DFT results

We ran r2SCAN+rVV10 on CsCrTe [P4/nmm] and found that its ΔEf is -0.63 eV atom⁻¹.

We ran HSE06 hybrid DFT on orthorhombic calcium lead tin oxide (CaPbSn2O6) [Pmc2_1] and found that its ΔEf is -1.82 eV atom⁻¹.

When triclinic Zn8(SeO5)(SeO4)7 [P1] is calculated with HSE06 hybrid DFT, the ΔEf is -0.91 eV atom⁻¹.

We ran r2SCAN+rVV10 on tetragonal Ba2LaTh2Sb3S2 [I4/mmm] and found that its ΔEf is -1.69 eV atom⁻¹.

We ran HSE06 hybrid DFT on SrYbBe4N4 [I422] and found that its ΔEf is -1.11 eV atom⁻¹.

When Al4SiC4 [P63mc] is calculated with HSE06 hybrid DFT, the ΔEf is -0.15 eV atom⁻¹.

When monoclinic titanium niobium selenide (TiNb3Se2) [C2/m] is calculated with r2SCAN meta-GGA, the ΔEf is -0.75 eV atom⁻¹.

When cubic Y-Sc-Pd compound YScPd2 [Fm-3m] is calculated with DFT-LDA, the ΔEf is -0.87 eV atom⁻¹.

When tetragonal CuHg2BS4 [I-4] is calculated with r2SCAN meta-GGA, the ΔEf is -0.31 eV atom⁻¹.

When BaLaTi2N4 [P4mm] is calculated with r2SCAN meta-GGA, the ΔEf is -1.56 eV atom⁻¹.

When monoclinic cobalt vanadium oxide (CoVO4) [P2/c] is calculated with r2SCAN+U, the ΔEf is -1.78 eV atom⁻¹.

When MgPt7 [Fm-3m] is calculated with r2SCAN meta-GGA, the ΔEf is -0.35 eV atom⁻¹. In experiments on it, the formation enthalpy is -211.2 kJ/mol (powder, 298 K, solution calorimetry in liquid tin).